First-principles data

Formula & Space group & System & Theory & Remark & Volume [Å³ per atom] & observed \\
\hline
TlNaSe$_{2}$S & Cm & - & r²SCAN & - & 28.5 & - \\
SnCoCdSe$_{4}$ & I$\bar{4}$ & - & r²SCAN & not the ground state & 27.3 & - \\
PdRuP & P4/nmm & - & GGA-PBEsol & - & 14.3 & - \\
LiKS & P4/nmm & - & LDA & - & 19.9 & - \\
CrC & Fm-3m & - & r²SCAN & - & 8.8 & - \\
GaAuYMg & F$\bar{4}$3m & - & PET-OMat-S (machine-learned potential) & - & 20.7 & - \\
Nb5Hf & C2/m & -0.5% uniaxial strain along [100] & r²SCAN & - & 18.7 & - \\
Al$_{2}$BaO$_{4}$ & Ama2 & - & MACE-MPA-0 (machine-learned potential) & - & 15.5 & Al2BaO4 (P6322): volume 14.82 Å³/atom (diffraction) \\
ZrHfSbP & R3m & - & r²SCAN & - & 20.9 & - \\
Pt$_{3}$Mo & P6$_{3}$/mmc & - & r²SCAN & - & 15.2 & - \\
RuNiSrGe$_{2}$ & I$\bar{4}$m2 & - & HISS & - & 18.2 & - \\
W$_{3}$TiCN$_{3}$ & Pmm2 & - & LDA & - & 9.8 & - \\
CaIn2S3O & Cm & - & GGA-PBEsol & - & 20.8 & - \\
Cs$_{2}$GeF$_{2}$Cl$_{4}$ & I4/mmm & ε$_{biax}$ = +1% in the (001) plane & r²SCAN & - & 28.8 & - \\
SrMgCu2As2 & P-3m1 & - & PET-OMat-S (machine-learned potential) & - & 19.5 & - \\
CuAgLa$_{2}$ & Amm2 & - & r²SCAN & - & 27.0 & - \\
La$_{2}$Ge$_{2}$Te & R$\bar{3}$m & - & HSE & - & 27.9 & - \\
Ba$_{4}$GeS$_{5}$ & I4 & - & PET-MAD-S 1.6 (machine-learned potential) & - & 31.2 & - \\
Sc$_{2}$N & P6$_{3}$mc & ε$_{biax}$ = +1.2% in the (11$\bar{2}$0) plane & HSE & - & 16.2 & - \\
BiCo$_{4}$In$_{4}$Sb$_{3}$ & P$\bar{4}$3m & - & HSE & - & 19.4 & - \\
BiInCu & P6$_{3}$mc & - & r2SCAN+rVV10 & - & 23.4 & - \\
HfLi$_{2}$P$_{2}$ & P$\bar{3}$m1 & - & HSE03 & - & 16.7 & - \\
Ag$_{2}$GeSTe$_{2}$ & P3m1 & - & r²SCAN & - & 22.8 & - \\
AuRhHf$_{4}$ & P4/mmm & - & r²SCAN & - & 19.5 & - \\